Simulation summary

PBEsol gives rock salt rubidium hydride [Fm3̄m] an electron effective mass of 0.46 m₀.
LDA gives WTe2 [R3m] a theoretical minimum vertical band gap of 1.075 eV.
HSE06@PBE gives alpha-B [R-3m] (-2.4% biaxial strain in the (10-10) plane) a theoretical band gap E_g of 1.82 eV. Measurements on unstrained B (phase not stated) find a band gap of 1.55 eV (298 K).
LAK gives chalcopyrite silver gallium telluride a theoretical band gap E_g of 0.98 eV. In experiments on it, the band gap is 1.36 eV.